Calculated properties

| Crystal | Symmetry | Case | Method | Remark | Result | experimental value |
|---|---|---|---|---|---|---|
| SrBiAsO5 | P-1 | neutral As vacancy, 32-atom cell | PBE0 | - | calculated max. energy gap near EF 3.214 eV; calculated occupied-unoccupied gap 3.214 eV; total spin moment ms of the cell 1 Bohr magnetons; largest atomic spin magnetic moment 0.331 Bohr magnetons | - |
| PtBr2I2 | P-1 | Al on the Pt site (Al_Pt), 1 in 6 | HSE06+D3(BJ) | - | calculated max. energy gap near EF 1.401 eV; calculated occupied-unoccupied gap 0.000 eV | - |
| LaScGeO5 | C2/c | Ba on the La site (Ba_La), 1 in 4 | DFT-HSE06 | - | calculated max. energy gap near EF 3.174 eV; calculated occupied-unoccupied gap 2.471 eV; total spin moment ms of the cell 1 Bohr magnetons; largest atomic spin magnetic moment 0.823 Bohr magnetons | - |
| ordered Mg0.5Hg0.5S | R-3m | - | DD-r2SCANH | - | calculated max. energy gap near EF 2.886 eV; calculated occupied-unoccupied gap 2.886 eV | - |
| ScAlO3 perovskite | Pnma | Ca on the Sc site (Ca_Sc), 1 in 8 | DFT-HSE06 | - | calculated max. energy gap near EF 6.060 eV; calculated occupied-unoccupied gap 0.000 eV; total spin moment ms of the cell 1 Bohr magnetons; largest atomic spin magnetic moment 0.112 Bohr magnetons | - |
| HfZr2SiC4 | P3m1 | Lu on the Zr site (Lu_Zr) (site 2 of 2), 12.5% Lu | DFT-HSE06 | - | calculated max. energy gap near EF 1.361 eV; calculated occupied-unoccupied gap 0.000 eV | - |
| Hg5Zn2Se7 | P1 | S substituting for Se (site 2 of 4), 1 in 14 | B3LYP | - | calculated max. energy gap near EF 0.699 eV; calculated occupied-unoccupied gap 0.699 eV | - |
| B3 MgSe | - | Mn on the Mg site (Mn_Mg), 1 in 27 | DD-r2SCANH | - | calculated max. energy gap near EF 4.411 eV; calculated occupied-unoccupied gap 4.411 eV; total spin moment ms of the cell 5 Bohr magnetons; largest atomic spin magnetic moment 4.540 Bohr magnetons | undoped MgSe (zinc blende, F-43m): band gap = 4.05 eV (300 K) |
| InGa3Al2P6 | Pmm2 | - | WC | - | calculated max. energy gap near EF 1.411 eV; calculated occupied-unoccupied gap 1.411 eV | - |
| ilmenite-type ZnTiO3 | R-3 | Rh substituting for Ti, 1 in 8 | DD-r2SCANH | doubtful | calculated max. energy gap near EF 1.989 eV | undoped ZnTiO3 (R-3): band gap = 3.1 eV |
| tetragonal PbO | - | Ag on the Pb site (Ag_Pb), 6.25% Ag | RS-DDH | - | calculated max. energy gap near EF 1.702 eV; calculated occupied-unoccupied gap 1.702 eV; total spin moment ms of the cell 1 Bohr magnetons; largest atomic spin magnetic moment 0.416 Bohr magnetons | undoped PbO (α-PbO litharge, tetragonal, P4/nmm): band gap = 1.92 eV |
| RhTaO4 | P2/c | Pt on the Rh site (Pt_Rh), 1 in 4 | DFT-HSE06 | - | calculated max. energy gap near EF 1.757 eV; calculated occupied-unoccupied gap 0.000 eV | - |
| CaBi2ZrO6 | R3 | neutral vacancy on the O sublattice (V_O) (2-fold site), 30-atom cell | DFT-HSE06 | - | calculated max. energy gap near EF 2.065 eV; calculated occupied-unoccupied gap 2.065 eV | - |
| ordered ZnS0.8Te0.2 | I-4 | - | DFT-HSE06 | - | calculated max. energy gap near EF 2.958 eV; calculated occupied-unoccupied gap 2.958 eV | - |
| ZnSnPAs | I212121 | - | DD-r2SCANH | - | calculated max. energy gap near EF 1.134 eV; calculated occupied-unoccupied gap 1.134 eV | - |
| Sr2SnO4 | Cmce | Ti on the Sn site (Ti_Sn), 1 in 4 | DFT-r2SCAN | - | calculated max. energy gap near EF 3.859 eV; calculated occupied-unoccupied gap 3.859 eV | undoped Sr2SnO4 (Cmce): optical gap = 4.6 eV (roughly, at an unstated temperature, by optical absorption) |